With PBE0, we obtain for ZrTi3O8 (space group Cmmm) a calculated smallest valence-to-conduction band gap at the same k-point of 4.491 eV. Calculations on RbTiOSe (space group Pmm2) with MACE-MPA-0 (machine-learned potential) yield a bulk modulus K of 35 GPa. With MACE-MPA-0 (machine-learned potential), we obtain for CaCu3Os4O12 (space group #204) a formation energy per atom of -1.14 eV per atom. With DFT (LDA), we obtain for Ta5V3N8 (space group #42) (remark: doubtful: it includes the strain energy of another functional's geometry) a formation energy per atom of -1.80 eV per atom. Calculations on Mg2TiGeO6 (space group #146) (under biaxial strain of -1.6% in the (10-10) plane) with MACE-MPA-0 (machine-learned potential) yield an E_strained − E_unstrained of 4.918 meV atom⁻¹ and a mean in-plane stress (negative in compression) of -4.849 GPa. Calculations on W4S7Se (space group #156) ([1-100], [0001] shear strain component = +1.8%) with SevenNet-l3i5+D3(BJ) (machine-learned potential) yield an E_strained − E_unstrained of 0.178 meV atom⁻¹ and a tangential stress of 0.173 GPa. Calculations on beta-InSe (space group #194) with DFT (LDA) yield a bulk modulus K of 34 GPa. Experimentally, InSe (3-layer polytype, R3m) has a bulk modulus of 35 GPa (ultrasonic measurement). With MACE-MPA-0 (machine-learned potential), we obtain for MnPtPd2Ni4 (space group #47) (remark: without LO-TO splitting) a highest-frequency Γ mode without LO–TO splitting of 233 cm-1. With DFT (r2SCAN), we obtain for TaNb2P3 (space group #10) a V/N of 16.3 A^3/atom. Calculations on Li2TaNbO6 (space group #5) (uniaxial [010] strain of +0.5%) with WC (remark: doubtful) yield a harmonic mean of the directional hole effective masses of 1.462 mₑ. With LAK, we obtain for Si5Ge4Sn (space group #160) (at a pressure of 4 GPa) a V/N of 22.2 A^3/atom. Calculations on Os2FeSn (space group Fm-3m) with LDA (VWN) yield a calculated energy band gap of 0.00 eV. Calculations on V6GeGa (space group #200) with DFT-PBE yield a mean density of states in a window of roughly ±0.2 eV centred on E_F of 1.550 states/eV per atom, an electron spin polarization in an energy window around E_F of -14.26 % and a highest spin magnetic moment among all atomic sites of 0.224 Bohr magnetons. With SevenNet-l3i5 (machine-learned potential), we obtain for In4GaSb5 (space group #8) (under biaxial strain of -2.4% in the (001) plane) a V/N of 34.4 A^3/atom. Calculations on IrPt3Si4 (space group Pm) with DFT (r2SCAN) (remark: doubtful: it includes the strain energy of another functional's geometry) yield a formation energy per atom of -0.74 eV per atom. With RPBE, we obtain for HfTa3C4 (space group #221) (remark: doubtful) a mean density of states in a window of roughly ±0.2 eV centred on E_F of 0.290 states/eV per atom.